Computed values

With B3LYP, we obtain for triclinic SeOF2 (seleninyl difluoride) (P1) a calculated smallest direct gap of 5.497 eV.

With evGW0@r²SCAN, we obtain for ScGa2AlN4 (Cmmm) a calculated smallest direct gap of 1.637 eV.

Calculations on orthorhombic Al4NP3 (Amm2) (at 4 GPa) with HSE03 yield a calculated smallest direct gap of 0.220 eV.

Measurements on SiC (cubic, F-43m) find a smallest direct gap of 6.0 eV (300 K). Calculations on 4H-carborundum with WC yield a calculated smallest direct gap of 3.287 eV.

When InP (P63mc) is measured, the band gap is 1.42 eV (nanostructure, 300 K, photoluminescence). With HSE06, we obtain for wurtzite indium monophosphide (P6_3mc) (-0.8% equibiaxial strain in (11-20)) a calculated smallest direct gap of 1.498 eV.

Calculations on monoclinic ScAgSSe (Cm) ((010) biaxial strain, ε_∥ = -3%, ε_⊥ = 0) with PBE0 yield a calculated smallest direct gap of 2.874 eV.

Calculations on tetragonal BeZn3O4 (I-42m) (at 5 GPa) with HSE06 yield a calculated smallest direct gap of 3.463 eV.

Calculations on tetragonal In4AlAs5 (I-4) with mBEEF yield a calculated smallest direct gap of 0.514 eV.

With HSE06+D3(BJ), we obtain for monoclinic SeO2 (selenious anhydride) (C2/c) (remark: doubtful: it relaxed to a cell whose proportions differ from the given one's by over 8%) a calculated smallest direct gap of 4.816 eV.

Calculations on triclinic NiO2F2 (P-1) (+1.2% uniaxial deformation along [010]) with HISS yield a calculated smallest direct gap of 2.700 eV.

In the lab, ZnS (6H, P63mc) at ambient pressure shows a band gap of 3.84 eV. With LDA, we obtain for 6H-zinc(II) sulfide (at 1.5 GPa) a calculated smallest direct gap of 2.159 eV.

Calculations on monoclinic CaAl2O4 (calcium monoaluminate) (P2_1/m) (+1.6% equibiaxial strain in (001)) with DSH yield a calculated smallest direct gap of 8.720 eV.